Calculated properties

crystal, space group, system, lab value, method, remark, result
ordered Cu₃Sn₀.₅Ge₀.₅, No. 25, +2% [001] uniaxial strain, -, GGA-PBE, -, largest Cu–ligand distance in the first coordination shell 2.958 Å; ⟨ε_⊥⟩ -0.753 %
ordered Al₁.₅Ga₀.₅O₃, No. 146, -, "Al1.5Ga0.5O3 (alloy, R-3c): band gap 7.88 eV (film, XPS energy-loss onset)", GLLB-SC, -, calculated band gap E_g 7.30 eV
HfZrTiN3, P3m1, -1.2% biaxial strain in the (0001) plane, -, GGA-PBEsol, -, volume per atom 10.7 Å³/atom
ordered Ta₀.₅Nb₀.₅As₀.₅P₀.₅, No. 44, "[001], [010] shear strain component = +6.75%", -, PET-OMat-S (machine-learned potential), -, strain-induced change in total energy 26.42 meV per atom; shear stress 7.440 GPa
Li₃In₂ intermetallic, No. 166, -, -, vdW-DF-C09, -, average DOS within approximately ±0.2 eV of the Fermi level 0.211 states/eV per atom
ordered InSe₀.₅S₀.₅, No. 31, at 2 GPa, -, GGA-PBE, -, calculated band gap E_g 0.58 eV
Al₂B₂N₃P, No. 25, -, -, SevenNet-0 (machine-learned potential), doubtful: it includes the strain energy of another functional's geometry, formation energy per atom -0.27 eV per atom
PtSe2, -, "sheet, on the lattice of PtS2", -, GGA-PBEsol, -, IP 5.29 eV
zinc tin oxide ZnSnO₂, No. 99, -, -, MACE-MPA-0+D3(BJ) (machine-learned potential), -, volume per atom 16.5 Å³/atom
ordered Hf₀.₂₅Zr₀.₇₅O₂, No. 115, -, -, vdW-DF, -, volume per atom 11.9 Å³/atom
C₂NiO₆Tl₂, No. 148, -, -, PBE+U, -, maximum local spin moment 1.820 Bohr magnetons
GeSiSn, No. 12, (001) in-plane biaxial strain of +1%, -, GGA-PBEsol, -, volume per atom 25.6 Å³/atom
Sc2GaN3, P-3m1, "+2.4% biaxial strain in the (0001) plane, other dimensions held", -, GGA-PBEsol, -, calculated band gap E_g 0.73 eV
zinc-blende HgSe, -, "+1.5% (001) biaxial strain, out-of-plane dimension fixed", unstrained HgSe (F-43m): highest zone-centre phonon 132 cm⁻¹ (far-infrared reflectivity), r²SCAN, without LO-TO splitting, highest optical phonon frequency at Γ 107 cm-1
CoRu intermetallic, No. 123, -, -, GGA-PBEsol, -, "ρ_calc 11.33 g cm⁻³; ⟨d_NN⟩ 2.547 Å; lattice constant a 2.555 Å; lattice parameter c 3.591 Å; ⟨d_NN⟩ (Co site, 12-fold coordination) 2.550 Å"
ordered InTe₀.₂₅Se₀.₂₅S₀.₅, No. 160, -, -, PBE+D3(BJ), -, formation energy per atom -0.45 eV per atom